Calculated properties

According to PBEsol+DMFT, Al3 Co1 Mn2 (#123) (+1.5% biaxial strain in the (001) plane) has a largest lasting moment of a d shell in the paramagnet of 2.175 μB and a largest instantaneous moment of a d shell of 2.705 μB.
At the HSE06 level, H2 Mg1 (#225) shows a density of states within about 0.2 eV of the Fermi level of 0.043 states/eV per atom.
According to PET-OMAD-S (machine-learned potential), K4Cu2AsSb (Amm2) (-1% uniaxial strain along [100]) has a volume of 29.2 Å³/atom.
According to PBE+U, Ga6 Gd4 In6 Ni1 (#229) has a lattice constant a of 9.064 Å.
According to vdW-DF2, Se2 Ti1 (#166) has a density of states within about 0.2 eV of the Fermi level of 0.307 states/eV per atom, a mean Fermi velocity of 2.682 10⁵ m/s, a shear modulus (Hill average) of 12.03 GPa, a Young's modulus (Hill average) of 31.67 GPa, an elastic constant C11 of 93.06 GPa and an elastic constant C12 of 22.70 GPa.
According to r²SCAN+D3(BJ), ordered AlTe0.5Se0.5 (#156) has an elastic constant C33 of 29.20 GPa, an elastic constant C44 of 8.13 GPa and a Poisson's ratio (Hill average) of 0.242.
At the r2SCAN level, V3GeN (Cmcm) (+2.4% biaxial strain in the (001) plane) shows a volume of 12.1 Å³/atom.
At the HSE06 level, B2 Co3 Hf1 (#191) shows a volume of 9.9 Å³/atom. Experiment gives it a volume of 10.27 Å³/atom (diffraction).
At the PBEsol level, KNaMnCl6 (C2) (spins 120° spiral) shows a calculated band gap of 1.69 eV.
At the HISS level, C18H16N2O4 (#2) (at 3 GPa) (remark: doubtful) shows an electron effective mass of 2.52 m_e.
At the PBEsol level, Al4 Au3 Ga2 La3 (#8) (+5.4% shear strain between [001] and [010]) shows a density of states within about 0.4 eV of the Fermi level of 0.518 states/eV per atom, an energy relative to the unstrained cell of 5.536 meV/atom and a shear stress of 1.495 GPa.
According to PBEsol, As3 Ga7 P2 Sb2 (#8) (at 1 GPa) has a median energy of the optical transitions of 3.598 eV.